Calculated properties

Formula & Symmetry & System & Functional & Remark & Volume per atom [Å^3/atom] & experiment \\
\hline
MgCuO2 & #187 & - & SevenNet-l3i5 (machine-learned potential) & - & 11.2 & - \\
Ga$_{3}$YN$_{4}$ & Cm & - & PBE & - & 13.4 & - \\
yttrium orthoaluminate & R-3c & ε$_{biax}$ = +3% in the (0001) plane & PBE & - & 10.8 & unstrained YAlO3 (P63/mmc): volume = 12.34 Å³/atom (diffraction) \\
WV$_{3}$SeTe$_{7}$ & Pm & ε$_{biax}$ = -0.5% in the (001) plane & r2SCAN+rVV10 & - & 24.0 & - \\
YLuSi$_{2}$O$_{7}$ & C2/m & ε$_{biax}$ = -0.5% in the (100) plane & r2SCAN & - & 12.8 & - \\
MnFe$_{2}$Sn & P4/mmm & - & PBEsol & - & 12.8 & - \\
S & P3121 & - & RPBE+D3 & doubtful: it relaxed to a cell whose proportions differ from the given one's by over 8% & 27.1 & S (Fddd): volume = 25.52 Å³/atom (diffraction) \\
TiWAg2S4 & P3m1, #156 & under 1 GPa pressure & PBE & - & 17.9 & - \\
ordered In$_{0.5}$Ga$_{0.5}$P$_{0.5}$As$_{0.5}$ & R3m & ε$_{biax}$ = -1.2% in the (0001) plane & GFN1-xTB (tight binding) & - & 24.0 & - \\
NaAgTa$_{2}$O$_{6}$ & R3 & - & PBEsol & - & 11.9 & - \\
TiVGe$_{2}$ & Pmm2 & - & PET-OMat-S (machine-learned potential) & - & 15.4 & - \\
ordered In$_{0.5}$Ga$_{0.5}$Te & I222 & ε$_{biax}$ = +1% in the (100) plane & PET-OMat-S (machine-learned potential) & - & 31.7 & - \\
ordered HgS$_{0.5}$Se$_{0.5}$ & Cm & - & PET-OMAD-S (machine-learned potential) & - & 27.0 & - \\
Cu$_{3}$AsSe$_{3}$ & R3c & - & PBEsol & - & 18.6 & - \\
GeSi$_{2}$C$_{3}$ & P3m1 & - & rVV10 & - & 12.2 & - \\
HfTiNbN$_{3}$ & I4mm & ε$_{biax}$ = +1.5% in the (110) plane & PBEsol & - & 10.8 & - \\